Simulation summary

NdTiTaO6 (Pmc2_1) | DFT (r2SCAN) (remark: without LO-TO splitting) | ω_max(Γ): 885 cm^-1
potassium stannate (Pnma) | DFT (r2SCAN) (remark: without LO-TO splitting) | ω_max(Γ): 696 cm^-1
Pb2Si5O12 (I-4) | DFT (r2SCAN) (remark: without LO-TO splitting) | ω_max(Γ): 1261 cm^-1
2H-silicon carbide (P6_3mc) | DFT (r2SCAN) (remark: without LO-TO splitting) | ω_max(Γ): 846 cm^-1 [experiment: SiC (3-layer polytype, F-43m): highest zone-centre phonon = 795 cm⁻¹ (Raman)]